At the LDA level, sulfur incorporated on the chlorine sublattice (SCl) (site 2 of 3) in Cl5 In1 La4 (P-1) (substitution level 1/20) (remark: doubtful: it includes the strain energy of another functional's geometry) shows a substitutional energy of 0.02 eV.

At the r²SCAN level, a neutral vacancy on the selenium sublattice (VSe) (next to 6 La) in Ca1 La3 Se4 (Pm-3m) (supercell of 32 atoms) shows a density of states within about 0.4 eV of the Fermi energy of 0.526 states/eV per atom.

At the PBEsol level, the Ir2 Si1(100) surface (Pnma) (7.9 Å thick) shows a density of states within about 0.2 eV of the Fermi energy of 0.802 states/eV per atom.

According to LDA, Ni substituting for Cu in L12 AuCu3 (Pm-3m) (1 in 24) has a density of states within about 0.4 eV of the Fermi energy of 0.320 states/eV per atom.

According to PBEsol+DMFT, Pt5Ni4 (C2/m) has a maximum PM-phase persistent d-shell moment of 0.369 μB, an instantaneous d-shell moment (maximum over sites) of 1.063 μB and a quasiparticle mass renormalization of 1.627.

At the optB88-vdW level, the Ru2 Si1 Ti1(110) surface (Fm-3m) (10.5 Å thick) shows an E_vac − EF of 4.60 eV.

At the HSE06+D3(BJ) level, a sheet of PtS2 (P63mc) (1 layer) shows a calculated energy band gap of 2.71 eV. Measurements on PtS2 (1T layered, P-3m1) find a band gap of 1.03 eV (few layers, film, 3.8 nm, 77 K, STS).

At the r²SCAN level, a (010) film of Hf2Co2Zn (about 10 Å thick (on the ordered crystal's own axes), with Ni for the outermost Co) shows an E_vac − EF of 4.08 eV.

At the HSE06 level, the Cu4 La5 Zn1(101) surface (P4/mmm) (7.1 Å thick) shows a calculated energy band gap of 0.00 eV.

At the PBEsol level, Al (P4_132) shows a density of states within about 0.4 eV of the Fermi energy of 0.393 states/eV per atom.

According to HSE06, a (100) film of BeZn2Te3 (about 8 Å thick ({110} on the underlying cubic axes), with O for the outermost Te) has an IP of 6.64 eV.

According to LDA, the Co(111) surface (Fm-3m) (8.0 Å thick) (remark: doubtful) has a magnetocrystalline anisotropy energy (MAE, easy axis positive) of 0.092 meV/atom and an E_MCA/A of the film (> 0 for easy axis) of 1.167 mJ/m².

At the PBEsol level, the (100) surface of La3Pd (Pnma) (3.6 Å film) shows a density of states within about 0.2 eV of the Fermi energy of 2.326 states/eV per atom.

According to PBEsol, a neutral interstitial carbon atom (C_i) in In1 Ni1 Sc2 (P4/mmm) (32-atom simulation cell, with respect to the elemental phases) has a formation enthalpy of -0.77 eV.

At the PBEsol level, Ag2 Cu1 P1 S4 (I-4) shows an average electron effective mass of 0.19 m₀.

At the PBEsol level, La2SnGe2 (P4/mbm) shows a volume per atom of 25.4 A^3/atom.